Computed values

KAu3S2 in P-3m1; B1WC; calculated energy gap: 2.67 eV
BaP in P-6m2; r2SCAN meta-GGA; calculated energy gap: 0.70 eV
InAlBP3 in Pmn2_1; optPBE-vdW; calculated energy gap: 0.67 eV
BaSrZn2In2 in Cm; r2SCAN meta-GGA; calculated energy gap: 0.00 eV
zinc-blende InSb in F-43m; r²SCANh; calculated energy gap: 0.44 eV [observed: band gap = 0.17 eV (ZnS type, 298 K)]
Sn3Si6C in Imm2, +2% biaxial strain in the (001) plane; HSE12s; calculated energy gap: 0.00 eV
RbNaCdSe2 in I-4m2, at the lattice parameters of RbNaCdS2; HSE06 hybrid DFT; calculated energy gap: 2.11 eV
wurtzite indium(III) arsenide, uniaxial strain ∥ [0001]: +1.6%; HSE06 hybrid DFT; calculated energy gap: 0.33 eV [observed: InAs (wurtzite, P63mc): band gap = 0.48 eV (nanostructure, 10 K, polarized photocurrent spectroscopy)]